Simulation summary

crystal	symmetry	system	theory	remark	result	observed
SnSe2	-	two-dimensional structure, bilayer, one layer rotated by 180°, Se directly above Se	PBE+D3(BJ)	-	binding energy of the two layers 0.196 J/m²	-
SnPbGe2P2As2	Cm	1:1 superlattice	PET-OMat-S (machine-learned potential)	-	shear modulus (Hill average) 20.83 GPa; Young's modulus (Hill average) 54.39 GPa; Poisson's ratio (Hill average) 0.306; longitudinal speed of sound in a polycrystal 3.442 km/s; transverse speed of sound in a polycrystal 1.820 km/s; elastic Debye temperature 214.4 K	-
InGaSSe	-	two-dimensional structure, bilayer, 0° twist, Se atop Ga	CHGNet 0.3.0+D3(BJ) (machine-learned potential)	-	binding energy of the two layers 0.404 J/m²	-
RuIr	P4/mmm	1:1 superlattice	r²SCAN	-	resistivity times mean free path, ρλ (along c) 4.071 10⁻¹⁶ Ω m²	-
NbSe2	-	sheet, two layers, turned 180°, Se over Se	PBE+D3(BJ)	-	work function 5.54 eV	-
Zn4S3Se	Cm	-	r²SCAN	-	mean distance from Zn to its 4 nearest neighbours 2.363 Å	-
ThNBr	P4/nmm	-	PBEsol	doubtful: it relaxed to a cell whose proportions differ from the given one's by over 8%	hole mass (harmonic mean over directions) 0.988 m_e; shear modulus (Hill average) 39.43 GPa; Young's modulus (Hill average) 96.81 GPa; elastic constant C11 178.1 GPa; elastic constant C12 60.19 GPa; elastic constant C13 44.70 GPa	-
Pb2SSe	P3m1	-	PBEsol	-	lattice constant a 4.140 Å; lattice constant c 7.398 Å; density 7.944 g/cm³; mean distance to the nearest neighbour 2.970 Å; mean distance from Pb to its 6 nearest neighbours 3.024 Å	-
PbBi2Te4	-	two-dimensional structure	r2SCAN+rVV10	-	ionization potential 5.63 eV	-
WGe2	I4/mmm	-	PET-MAD-S 1.6 (machine-learned potential)	-	shear modulus (Hill average) 138.1 GPa; Young's modulus (Hill average) 326.7 GPa; elastic constant C11 319.9 GPa; elastic constant C12 104.3 GPa; elastic constant C13 81.82 GPa; elastic constant C33 368.4 GPa	-
ZnCdO2	P-4m2	-	PBE	doubtful: it includes the strain energy of another functional's geometry	formation energy -1.17 eV/atom	-
Bi2Te2Se	-	two-dimensional structure, bilayer, parallel stacking, Te over Te	PBE+D3(BJ)	-	electron affinity 4.47 eV	-
GeSi2	I41/amd	-	PBEsol	-	volume 20.8 Å³/atom	-
SnTe2	-	two-dimensional structure, bilayer, parallel stacking, Te over Te	PBE+D3(BJ)	-	work function 4.99 eV	-
ZrSnS4	P3m1	-	PBE+D3(BJ)	-	lattice constant a 3.647 Å; lattice constant c 11.59 Å; density 4.205 g/cm³; mean distance to the nearest neighbour 2.566 Å; mean distance from S to its 3 nearest neighbours 2.566 Å	-
Al2Ga2P2AsSb	C2	1 + 1 superlattice	PET-OMat-S (machine-learned potential)	-	formation energy -0.37 eV/atom	-
MnFeCo6	Pmm2	2 + 2 superlattice	PET-OMat-S (machine-learned potential)	-	formation energy 0.04 eV/atom	-
Pt2S2SeTe	Pm	-	PBEsol	-	formation energy -0.39 eV/atom	-
YTaO4	P2_1	-	PBE	-	mean distance from Ta to its 7 nearest neighbours 2.081 Å	-
Al2SbBi	P-4m2	-	PBEsol	-	calculated band gap 0.51 eV	-
Bi2Se3	-	sheet, two layers, parallel, Se over a deeper Se	PBE+D3(BJ)	-	electron affinity 5.06 eV	-
Al3Ga3P4As2	Cm	1:1 superlattice	PBEsol+D3	-	electron effective mass 0.28 m_e	-
HfZrS4	P-3m1	1:1 superlattice	PBE+D3(BJ)	-	density 5.088 g/cm³; mean distance to the nearest neighbour 2.546 Å; lattice constant a 3.616 Å; lattice constant c 11.47 Å; mean distance from Zr to its 6 nearest neighbours 2.553 Å; mean distance from Hf to its 6 nearest neighbours 2.540 Å	-
Ni	Fm-3m	-	r²SCAN	-	magnetic moment 0.72 μB/atom	saturation moment per atom 0.6 μB (fcc)
Ga2TeSe	-	sheet	HSE06	doubtful	electron affinity 3.83 eV	-
Li2Mg2BiAs	P2_1/m	2:2 superlattice	r2SCAN+rVV10	doubtful: it includes the strain energy of another functional's geometry	formation energy -0.60 eV/atom	-
MoGeSi	Cmcm	-	r²SCAN	doubtful: it includes the strain energy of another functional's geometry	formation energy -0.26 eV/atom	-
KLiNb2O6	R3	-	PBEsol	doubtful: the cell is unstable against strain in DFT	elastic constant C11 120.3 GPa; elastic constant C12 31.39 GPa; elastic constant C13 23.89 GPa; elastic constant C33 181.1 GPa; elastic constant C44 -89.97 GPa	-
NiClBr	-	two-dimensional structure, bilayer, 0° twist, Cl atop Ni	PBEsol+U	-	magnetic moment 0.67 μB/atom	-
B1 CsCl	-	-	PBEsol	-	calculated band gap 4.88 eV	CsCl (Pm-3m): band gap 8.3 eV
GaSe	-	sheet	HSE06	-	calculated band gap 3.01 eV	-
Zn2PBr	-	two-dimensional structure, double layer, interlayer rotation 180°, Br at the Zn top site	RPBE	doubtful	ionization potential 3.91 eV	-